Crystal & Space group & Case & Functional & Remark & Highest phonon wavenumber at q = 0 (without LO–TO splitting) [cm^-1] & measured \\
\hline
L12 ScIr3 & Pm-3m & - & HSE06 & without LO-TO splitting & 260 & - \\
Hf2Ge & I4/mcm & - & PET-MAD-S 1.6 (machine-learned potential) & without LO-TO splitting & 234 & - \\
B19 VPt & Pmma & - & HSE06 & without LO-TO splitting & 253 & - \\
rock salt indium arsenide & Fm-3m & -1.5% uniaxial strain along [110] & PBEsol & without LO-TO splitting & 128 & unstrained InAs (F-43m): highest zone-centre phonon 221.8 cm⁻¹ (polycrystal, 295 K, micro-Raman) \\